{"formula": "defect chalcopyrite ZnGa2Se4", "sg": "I-4", "xc": "r2SCAN meta-GGA", "volume [Å³ per atom]": 24}
{"formula": "orthorhombic TaNb₅As₂P₄", "sg": "Imm2, no. 44", "xc": "DFT (PBEsol)", "volume [Å³ per atom]": 16}
{"formula": "MnCdSb2S2", "sg": "Pm", "xc": "DFT-LDA", "volume [Å³ per atom]": 20}
{"formula": "chalcopyrite CuInSe₂", "sg": "I-42d, no. 122", "case": "biaxial ε_∥ = -0.5%, (001) plane", "xc": "PET-OMat-S+D3(BJ) (machine-learned potential)", "volume [Å³ per atom]": 24, "expt.": "unstrained CuInSe2 (I-42d): volume = 24.30 Å³/atom (293 K, diffraction)"}
{"formula": "Au2BrI", "sg": "Amm2", "case": "-1% biaxial strain in the (010) plane", "xc": "PBE+D3(BJ)", "volume [Å³ per atom]": 28}
{"formula": "Ti7Cu3Al4", "sg": "P4mm", "case": "-2% biaxial strain in the (001) plane", "xc": "MACE-MPA-0 (machine-learned potential)", "volume [Å³ per atom]": 15}
{"formula": "monoclinic Na₃Cu₅O₄", "sg": "Cm, no. 8", "xc": "MACE-MPA-0 (machine-learned potential)", "volume [Å³ per atom]": 14}
{"formula": "MnSi2", "sg": "I4/mcm", "xc": "CHGNet 0.3.0 (machine-learned potential)", "volume [Å³ per atom]": 12}
{"formula": "W3Mo3B2P2", "sg": "Amm2", "case": "+2% biaxial strain in the (001) plane", "xc": "DFT (PBEsol)", "volume [Å³ per atom]": 13}
{"formula": "zinc-blende ZnS", "xc": "DFT (PBE)", "volume [Å³ per atom]": 20, "expt.": "volume = 19.84 Å³/atom (diffraction)"}
{"formula": "WMo2AlN4", "sg": "Cm", "xc": "DFT (PBE)", "volume [Å³ per atom]": 13}
{"formula": "monoclinic CdSnO₃", "sg": "C2/m, no. 12", "xc": "DFT (PBEsol)", "volume [Å³ per atom]": 14}
{"formula": "orthorhombic AuAg₃In₃Ga", "sg": "Amm2, no. 38", "xc": "AM05", "volume [Å³ per atom]": 19}
{"formula": "orthorhombic InAlO₃", "sg": "Imma, no. 74", "case": "biaxial ε_∥ = -2%, (010) plane", "xc": "CHGNet 0.3.0+D3(BJ) (machine-learned potential)", "volume [Å³ per atom]": 10}
{"formula": "tetragonal FeCo₃", "sg": "P4/mmm, no. 123", "case": "biaxial ε_∥ = +2%, (100) plane", "xc": "PET-OMat-S (machine-learned potential)", "volume [Å³ per atom]": 11}
{"formula": "monoclinic ordered In₀.₇₅Ga₀.₂₅N", "sg": "Cm, no. 8", "case": "biaxial ε_∥ = -1.2%, (001) plane", "xc": "CHGNet 0.3.0 (machine-learned potential)", "volume [Å³ per atom]": 15}
{"formula": "ilmenite-type MgSnO3", "sg": "R-3", "xc": "PBE+D3(BJ)", "volume [Å³ per atom]": 12}
{"formula": "BaSrHf2O6", "sg": "P4/mmm", "case": "-1% biaxial strain in the (001) plane", "xc": "DFT (PBE)", "volume [Å³ per atom]": 14}
{"formula": "Mg3Pb5S7Se", "sg": "R3m", "case": "+1.6% biaxial strain in the (0001) plane", "xc": "DFT (PBEsol)", "volume [Å³ per atom]": 23}
{"formula": "trigonal TiSnSe₄", "sg": "P-3m1, no. 164", "xc": "r²SCAN+rVV10", "volume [Å³ per atom]": 24}
{"formula": "tetragonal Rb₂FBr", "sg": "P4/mbm, no. 127", "case": "at 2 GPa", "xc": "PBE+D3(BJ)", "volume [Å³ per atom]": 27}
{"formula": "Ba2HfTiO6", "sg": "Fm-3m", "xc": "PET-MAD-S 1.6 (machine-learned potential)", "remark": "doubtful: the cells may differ in a second way, such as a distortion that only some of them made, so their differences needn't come from the stated change", "volume [Å³ per atom]": 14}
{"formula": "trigonal Cd₃MnAs₂I₂", "sg": "P3m1, no. 156", "xc": "DFT (PBEsol)", "volume [Å³ per atom]": 32}
{"formula": "orthorhombic PbSnSbH", "sg": "Amm2, no. 38", "xc": "rev-vdW-DF2", "volume [Å³ per atom]": 23}